Compound; Symmetry; System; Method; Remark; Maximum atom-resolved spin moment [μ_B]; observed
InMnI3; -; (110) film, about 8 Å thick (on the ordered crystal's own axes), with Br for the outermost I; TASK; -; 4.527; -
MgMnSi; P4/nmm, No. 129; -; HSEsol; doubtful: the result may owe much to the strain of another method's geometry; 3.322; -
Br2Cl2CuRb2(001); Cmce, No. 64; 10.7 Å thick layer; DFT (r2SCAN); -; 0.522; -
F4PdZn; I-4, No. 82; V_Pd[0], cell size N_atoms = 24; DFT-PBEsol; -; 0.379; -
F8Ni2Pt(001); C2/m, No. 12; 8.3 Å thick layer; DFT (r2SCAN); not the ground state; 1.728; -
Mn6ScSn6; P6/mmm, No. 191; Sb_Sn (site 3 of 3), site fraction 1/18; BEEF-vdW; -; 2.273; -
O5PVZn; C2/c, No. 15; -; DFT (r2SCAN); -; 1.614; -
orthorhombic CuO2Sr; -; Co_Cu, site fraction 1/8; DFT-PBEsol; -; 1.323; -
Br5Cs2MoO(100); I4mm, No. 107; 3.7 Å thick layer; DFT (LDA); -; 0.798; -
H6MnNaRb2(11-20); P-3m1, No. 164; 5.9 Å thick layer; DFT (r2SCAN); doubtful: two programs disagree under PBEsol; 1.703; -
KS2Tm; R-3m, No. 166; -; hybrid DFT (HSE06); -; 1.989; -
K2PuCl6; C2/m; -; hybrid DFT (HSE06); -; 3.924; -
CsI3V; P63/mmc, No. 194; -; DFT-PBEsol; not the ground state; 2.699; ordered moment 1.64 μB (CsNiCl3 type, for V, neutron diffraction)
CuAlF6; R-3; -; DFT (r2SCAN); -; 1.205; -
Mn2O6SbV(010); P21/c, No. 14; 5.4 Å thick layer; hybrid DFT (HSE06); not the ground state; 4.320; -
B2FeInO6; R-3, No. 148; -; TM; not the ground state; 1.037; -
CoCuF6; C2/m, No. 12; Ag_Cu, site fraction 1/4; DFT (r2SCAN); -; 3.205; -
Cs2KNiF6; Fm-3m; -; DFT (r2SCAN); -; 2.185; -
Br2ClCr; C2/m, No. 12; two-dimensional structure, number of layers: 1; r2SCAN+rVV10; -; 3.013; -
MnRhP; Pnma; (010) surface, 7.2 Å film; hybrid DFT (HSE06); doubtful: the result may owe much to the strain of another method's geometry; 3.974; -
MgCr2O4 (magnesium chromite); Cmcm, No. 63; -; DFT (r2SCAN); not the ground state; 2.552; MgCr2O4 (I41/amd): ordered moment 1.94 μB (for Cr, neutron diffraction)
ilmenite NiTiO3; R-3; -; DFT (LDA); not the ground state; 1.485; ordered moment 2.25 μB (powder, for Ni, neutron diffraction)
Ba2CaFeO6(110); Fm-3m, No. 225; 11.5 Å thick layer; hybrid DFT (HSE06); -; 2.716; -
FeTeO3F; P21/c; -; DFT (r2SCAN); not the ground state; 4.050; -